Measurements on IrSi3 (P63mc) find a = 4.354, c = 6.628 Å (hexagonal). At the PBE+D3 level, iridium trisilicide in P63mc shows a lattice parameter a of 4.733 Å and a c lattice constant of 6.269 Å.
In experiments on CoTiO3 (R-3), a = 5.064, c = 13.908 Å (ilmenite, 150 K, neutron powder diffraction). At the r²SCANh level, CoTiO3 in R-3 shows a lattice parameter a of 5.049 Å and a c lattice constant of 13.836 Å.
Experiment gives CuF2 (P21/c) a = 3.302, b = 4.56, c = 5.352 Å (295 K, powder X-ray diffraction, on the paper's own axes). According to OFR2, monoclinic CuF2 in P21/c has a lattice parameter a of 3.337 Å, a length of lattice vector b of 4.502 Å, a c lattice constant of 5.271 Å and an angle between the a and c axes of 120.47 degrees.
Experimentally, Cs3Bi2I6Cl3 (P-3m1) has a = 8.244, c = 10.034 Å (trigonal layered <111> halide perovskite, 300 K, synchrotron powder XRD refinement). At the HSE06 level, Cs3Bi2I6Cl3 in P-3m1 shows a lattice parameter a of 8.408 Å and a c lattice constant of 10.121 Å.
Measurements on ScNi (Pm-3m) find a = 3.171 Å (diffraction). According to r²SCAN+rVV10, ScNi in Pm-3m has a lattice parameter a of 3.136 Å.
According to PBEsol, inverse spinel cupric ferrite in Imma has a lattice parameter a of 5.668 Å, a length of lattice vector b of 5.715 Å and a c lattice constant of 8.762 Å.
In the lab, EuIn2As2 (P63/mmc) shows a = 4.205, c = 17.887 Å (hexagonal). According to r²SCAN+D4, EuIn2As2 in P63/mmc has a lattice parameter a of 4.222 Å and a c lattice constant of 17.812 Å.
In experiments on Lu5Si3 (P63/mcm), a = 8.21 Å. According to r²SCAN+rVV10, Lu5Si3 in P63/mcm has a lattice parameter a of 8.164 Å and a c lattice constant of 6.097 Å.
When HgCl (I4/mmm) is measured, a = 4.46, c = 10.91 Å (HgCl type). According to r²SCAN+D3, HgCl in I4/mmm has a lattice parameter a of 4.447 Å and a c lattice constant of 11.009 Å.
According to revTPSS, Tl3CuNb2Se12 in P21/c has a lattice parameter a of 9.721 Å, a length of lattice vector b of 13.445 Å, a c lattice constant of 16.857 Å and an angle between the a and c axes of 118.79 degrees.
According to PBE, GaBr3 in P21/c has a lattice parameter a of 9.569 Å, a length of lattice vector b of 6.478 Å, a c lattice constant of 12.021 Å and an angle between the a and c axes of 108.66 degrees.
According to r²SCANh, KYbW2O8 in C2/c has a lattice parameter a of 10.606 Å, a length of lattice vector b of 10.250 Å, a c lattice constant of 7.481 Å and an angle between the a and c axes of 130.79 degrees.
As measured, BiPS4 (Ibca) has a = 10.601, b = 11.112, c = 19.661 Å (diffraction, on the paper's own axes). According to r²SCAN+D3, bismuth tetrathiophosphate in Ibca has a lattice parameter a of 11.045 Å, a length of lattice vector b of 10.588 Å and a c lattice constant of 19.532 Å.
Experiment gives Ba2YCu3O7 (Pmmm) a = 3.813, b = 3.88, c = 11.633 Å (diffraction, on the paper's own axes). According to RPBE, orthorhombic yttrium barium cuprate has a lattice parameter a of 3.856 Å, a length of lattice vector b of 3.961 Å and a c lattice constant of 12.059 Å.
When PbBr2 (Pnma) is measured, a = 8.059, b = 4.732, c = 9.54 Å (diffraction, on the paper's own axes). According to r²SCANh, cotunnite-type PbBr2 in Pnma has a lattice parameter a of 8.144 Å, a length of lattice vector b of 4.739 Å and a c lattice constant of 9.805 Å.
In experiments on MnF2 (P42/mnm), a = 4.875, c = 3.291 Å (rutile). At the r²SCAN level, rutile manganous fluoride in P42/mnm shows a lattice parameter a of 4.874 Å and a c lattice constant of 3.298 Å.
As measured, Sr3Cu2Sc2O5S2 (I4/mmm) has a = 4.076, c = 25.985 Å (diffraction). At the r²SCAN0 level, Sr3Cu2Sc2O5S2 in I4/mmm shows a lattice parameter a of 4.057 Å and a c lattice constant of 25.915 Å.
At the HSE06 level, delta-diyttrium trisulfide shows a lattice parameter a of 10.175 Å, a length of lattice vector b of 4.031 Å, a c lattice constant of 17.566 Å and an angle between the a and c axes of 98.72 degrees.
In the lab, BaSnS2 (P21/c) shows a = 6.092, b = 12.162, c = 6.246 Å (monoclinic, P21/c setting, powder XRD, on the paper's own axes). According to LAK, BaSnS2 in P21/c has a lattice parameter a of 6.222 Å, a length of lattice vector b of 12.563 Å, a c lattice constant of 6.388 Å and an angle between the a and c axes of 94.48 degrees.
As measured, LaRh2 (Fd-3m) has a = 7.64 Å (experimental value quoted from earlier work). At the r²SCAN level, C15 LaRh2 in Fd-3m shows a lattice parameter a of 7.661 Å.
When GdAl2 (Fd-3m) is measured, a = 7.9 Å (powder). At the r²SCAN+D3 level, C15 GdAl2 shows a lattice parameter a of 7.840 Å.
In experiments on Na2SiO3 (Cmc21), a = 10.43, b = 6.02, c = 4.81 Å (diffraction, on the paper's own axes). According to BLYP, disodium metasilicate in Cmc21 has a lattice parameter a of 10.657 Å, a length of lattice vector b of 6.181 Å and a c lattice constant of 4.914 Å.
Measurements on YSi (Cmcm) find a = 4.25, c = 3.83 Å (on the paper's own axes). According to BLYP, CrB-type yttrium monosilicide has a lattice parameter a of 4.340 Å, a length of lattice vector b of 10.681 Å and a c lattice constant of 3.897 Å.
At the revPBE level, Ca3ZrSi2O9 in P21/c shows a lattice parameter a of 7.492 Å, a length of lattice vector b of 10.392 Å, a c lattice constant of 10.598 Å and an angle between the a and c axes of 91.28 degrees.
Experiment gives MoSe2 (P63/mmc) a = 3.289, c = 12.92 Å (2H, powder X-ray diffraction). At the OFR2 level, 2H-molybdenum(IV) selenide in P63/mmc shows a lattice parameter a of 3.294 Å and a c lattice constant of 13.275 Å.
When MgB2 (P6/mmm) is measured, a = 3.086, c = 3.521 Å (hexagonal, P6/mmm, powder, 300 K, diffraction). According to r²SCAN+D4, AlB2-type magnesium diboride has a lattice parameter a of 3.060 Å and a c lattice constant of 3.494 Å.
As measured, CdGeP2 (I-42d) has a = 5.738, c = 10.765 Å (diffraction). At the revPBE+D3 level, chalcopyrite CdGeP2 in I-42d shows a lattice parameter a of 5.715 Å and a c lattice constant of 10.711 Å.
Experimentally, RuS2 (Pa-3) has a = 5.607 Å (pyrite). According to r²SCAN-L, pyrite-type ruthenium(IV) sulfide has a lattice parameter a of 5.662 Å.
In experiments on Cs2CdGe3S8 (P212121), a = 7.419, b = 12.51, c = 17.084 Å (293 K, diffraction, on the paper's own axes). According to HSE06+D3, Cs2CdGe3S8 in P212121 has a lattice parameter a of 7.371 Å, a length of lattice vector b of 12.079 Å and a c lattice constant of 16.964 Å.
When RhSb3 (Im-3) is measured, a = 9.232 Å (skutterudite, 298 K). According to rev-vdW-DF2, skutterudite rhodium triantimonide has a lattice parameter a of 9.337 Å.
Experimentally, Mo2N (I41/amd) has a = 4.21, c = 8.06 Å (tetragonal). According to optB88-vdW, β-dimolybdenum nitride has a lattice parameter a of 4.262 Å and a c lattice constant of 8.018 Å.
In experiments on Cr2O3 (R-3c), a = 4.958 Å (corundum, 298 K). According to r²SCAN+D4, corundum-type chromium sesquioxide has a lattice parameter a of 4.929 Å and a c lattice constant of 13.605 Å.